Calculated properties

Task: estimate the PBE result for fcc K.
Answer: cell volume per atom 73 A^3/atom
Experimentally, K (Im-3m) has a volume of 71.77 Å³/atom (66 K, diffraction).

Task: estimate the SevenNet-l3i5 (machine-learned potential) result for trigonal SnZnCu₂O₄ [P3̄m1] (at 4 GPa).
Answer: cell volume per atom 13 A^3/atom

Q: What does MACE-MPA-0 (machine-learned potential) give for rhombohedral AlGa₂InSb₄ [R3m]?
A: The cell volume per atom is 31 A^3/atom.

Q: What does PBE+U give for Sr4V3RuO12 [Im-3m]?
A: The net magnetic moment μ is 0.1 μB/atom.

Task: estimate the rVV10 result for hexagonal AlBN₂ [P6̄m2].
Answer: cell volume per atom 12 A^3/atom

Q: What does PBE give for rhombohedral Al₃InZn₂O₈ [R3̄m] (at 12 GPa)?
A: The orientationally averaged effective hole mass (harmonic average) is 1.832 m_0.

Q: What does PBE give for Ta3NbO10 [Pm]?
A: The theoretical minimum direct energy gap is 2.427 eV.

Task: estimate the PBE result for rhombohedral Al₂CuCo [R3m] (remark: doubtful).
Answer: net magnetic moment μ 0.2 μB/atom

Task: estimate the PBEsol result for TiSiO4 [P2/c] (at 16 GPa).
Answer: average electron effective mass 2.14 m_0

Q: What does rSCAN give for ZnSe (remark: doubtful; without LO-TO splitting)?
A: The maximum zone-center phonon frequency (no LO-TO splitting) is 208 cm⁻¹.
Measurements on ZnSe (F-43m) find a highest zone-centre phonon of 207 cm⁻¹ (zincblende, Raman scattering).

Q: What does PBE+D3(BJ) give for monoclinic MoNbSe₄ [P2₁/m]?
A: The crystal density is 6.784 g/cm³, the average distance from each atom to its closest neighbor is 2.563 Å, the cell parameter a is 5.904 Å, the b lattice parameter is 3.340 Å, the c-axis lattice parameter is 12.65 Å and the interaxial angle β in the conventional cell is 97.91 deg.

Task: estimate the PBE result for trigonal Al₂InBAs₄ [P3m1].
Answer: cell volume per atom 23 A^3/atom